At the r2SCAN+rVV10 level, Mn replacing Cu in tetragonal NbMo4Pt2Cu (P-4m2) (substitution level 1/4) (remark: doubtful: it includes the strain energy of another functional's geometry) shows a ΔE_sub of -0.48 eV. At the HSE06 level, wolframite-type NiMoO4 (P2/c) shows a calculated widest gap in the density of states around E_F of 2.813 eV, a calculated energy of the lowest unoccupied state relative to the highest occupied state of 2.813 eV and a highest spin moment of any atom of 1.715 μ_B. As measured, it has a band gap of 1.7 eV (polycrystal, 295 K, optical reflectance edge). As measured, NiMoO4 (C2/m) has an ordered moment of 1.62 μB (for Ni, 1.5 K, neutron powder diffraction). According to HSE06, trigonal Ga6P3AsSb2 (P3m1) has a calculated widest gap in the density of states around E_F of 0.296 eV and a calculated energy of the lowest unoccupied state relative to the highest occupied state of 0.296 eV. At the MACE-MPA-0 (machine-learned potential) level, the (001) surface of Mn5Ga6 (Immm) (5.9 Å film) shows a surface energy of 1.11 J m⁻². At the PBEsol+D3(BJ) level, In substituting for Al in SrAl2Se4 (Cccm) (1 in 16) shows a calculated widest gap in the density of states around E_F of 2.796 eV and a calculated energy of the lowest unoccupied state relative to the highest occupied state of 2.796 eV. At the r²SCAN level, tetragonal Hf6MoAl (I4/mmm) shows a D(E) averaged from about 0.2 eV below to about 0.2 eV above E_F of 0.762 states/eV per atom. At the r2SCAN+SOC level, neutral La on the Pt site (4-fold site) in tetragonal La2IrPt3Si4 (P-4m2) (40-atom simulation cell) shows a D(E) averaged from about 0.4 eV below to about 0.4 eV above E_F of 0.417 states/eV per atom. According to vdW-DF2, the (010) surface of Ag2S3 (Fdd2) (12.3 Å film) has an IP of 5.87 eV. According to vdW-DF2, Ga replacing In in monoclinic Ag2In2Se3Te (C2) (substitution level 1/8) (remark: doubtful: it includes the strain energy of another functional's geometry) has a ΔE_sub of -0.04 eV. According to r2SCAN+D4, monoclinic ordered CdS0.6Te0.4 (Cm) has a calculated widest gap in the density of states around E_F of 0.281 eV and a calculated energy of the lowest unoccupied state relative to the highest occupied state of 0.281 eV. As measured, CdS0.6Te0.4 (alloy) has an optical gap of 1.54 eV (film, direct allowed transition, Tauc plot). According to SCAN, Mo replacing vanadium in AlB2-type VB2 (P6/mmm) (substitution level 1/8) (remark: doubtful: it includes the strain energy of another functional's geometry) has a ΔE_sub of 1.50 eV. According to BEEF-vdW, neutral Ir on the Ti site (site 2 of 2) in tetragonal Ti2Ir2Co2ZnAl (P-4m2) (32-atom supercell, referenced to the pure elements) (remark: doubtful: it includes the strain energy of another functional's geometry) has a formation energy E_f of 2.69 eV.